Computed values

formula	symmetry	case	expt.	method	remark	volume [Å³/atom]
InTaO₄	F4̄3m	-	InTaO4 (P2/c): volume = 11.98 Å³/atom (diffraction)	DFT-LDA	-	28.9
NbMo₂W	Ama2	-	-	hybrid DFT (HSE06)	-	16.3
SrCoIn₂	Cmcm	-	-	r2SCAN+rVV10	-	23.0
Ti₂Nb₂CN₃	P4mm	-	-	hybrid DFT (HSE06)	-	10.1
Hg4Br5ClI2	Fmm2	-	-	rVV10	-	34.6
CoSnF₆	R3̄	-	volume = 13.65 Å³/atom (diffraction)	DFT (r2SCAN)	-	13.3
ordered Sn₀.₂₅Si₀.₇₅	P4̄m2	-	-	DFT (r2SCAN)	-	23.4
Ti₃C	Immm	-	-	DFT (PBEsol)	-	14.2
MgZn4Te4S	I-4	-	-	hybrid DFT (HSE06)	-	27.8
Cs₃Au₂I	Immm	-	-	DFT (r2SCAN)	-	52.1
Cs₂KAt₃	P3̄m1	-	-	DFT (r2SCAN)	-	57.7
GaAl3N4	R3m	+2% biaxial strain in the (0001) plane	-	DFT (PBEsol)	-	11.1
ordered HgSe₀.₁₂₅Te₀.₈₇₅	P4̄2m	-	-	DFT (PBEsol)	-	33.8
pyrochlore Lu2Ti2O7	Fd-3m	-0.5% uniaxial strain along [001]	-	PET-OMAD-S+D3(BJ) (machine-learned potential)	-	11.2
L12 Ag₃In	-	+1% [111] uniaxial strain	unstrained Ag3In (Pm-3m): volume = 17.79 Å³/atom (diffraction)	BEEF-vdW	doubtful: the k-mesh, or the interpolation on it, may be too coarse	19.8
ordered GaAs₀.₅Sb₀.₅	P3m1	-	-	hybrid DFT (HSE06)	-	25.8
Tl₂O₂ClI	Pmm2	-	-	HSE06+D3(BJ)	-	22.5
Cr₂SiMoC₄	P3m1	-	-	hybrid DFT (HSE06)	doubtful	11.6
A15 Nb₃In	-	(110)-plane biaxial strain: +1%	unstrained Nb3In (Pm-3n): volume = 18.64 Å³/atom (diffraction)	DFT-LDA	-	18.0
CrIn₄	Im3̄m	-	-	DFT-LDA	-	22.5
Ag3PtCu2Al2	Fmmm	-	-	EAM (force field)	doubtful: it relaxed to a cell whose proportions differ from the given one's by over 8%	15.3
ScHfZr₃	Cm	(001)-plane biaxial strain: +0.8%	-	DFT (r2SCAN)	-	23.4
AgScGeO₄	I4̄	-	-	DFT (r2SCAN)	-	16.3
BaPtGa	P4/nmm	-	-	vdW-DF-C09	-	26.5
Ba2LaZrO6	C2/m	-	-	hybrid DFT (HSE06)	-	16.8
CsCl-type LiPd	-	(111)-plane biaxial strain: +3%	unstrained LiPd (Pm-3m): volume = 13.31 Å³/atom (diffraction)	TPSS	-	13.5
W3Rh	Pm-3m	-	-	AM05	-	15.0
rock-salt TaC	Fm3̄m	(110)-plane biaxial strain: +0.8%	unstrained TaC (Fm-3m): volume = 11.04 Å³/atom (diffraction)	rev-vdW-DF2	-	11.2
ordered Nb₃Mo₀.₅W₁.₅	Amm2	-	-	DFT (PBEsol)	-	16.6
Pb₂Ca₂IBr₇	Cm	-	-	rVV10	-	35.1
Si₂CN₄	Aea2	(001)-plane biaxial strain: -0.5%	-	GFN1-xTB (tight binding)	-	14.2
ordered Al₀.₂₅Ga₀.₇₅N	Amm2	-	-	DFT (PBEsol)	-	11.6